Simulation summary

Compound, Symmetry, Method, Bulk modulus [GPa], measured
LaBiGa2O6, "P-3m1, trigonal", SevenNet-0 (machine-learned potential), 144, -
CdZn6Se2Te5, R3m, MACE-MPA-0 (machine-learned potential), 45, -
Al2NP, "P3m1, trigonal", r2SCAN, 123, -
cubic SrHfO3, Pm-3m, MACE-MPA-0 (machine-learned potential), 164, -
Sn5Si, P-3m1, PW91, 40, -
Hf4AlN3, "P6_3/mmc, hexagonal", MACE-MPA-0 (machine-learned potential), 196, -
CoPt2Cu, R3m, EAM (force field), 193, -
ordered Ta0.5Nb0.5Te4, "P422, tetragonal", PET-OMat-S (machine-learned potential), 27, -
Sr, "Im-3m, cubic", PBE, 12, Sr (Fm-3m): bulk modulus 12 GPa
rock-salt LaP, -, AM05, 76, bulk modulus 67 GPa
LaSc2S4I, "P4/mmm, tetragonal", LDA, 59, -
KNaTiF6, F-43m, PET-MAD-S 1.6 (machine-learned potential), 38, -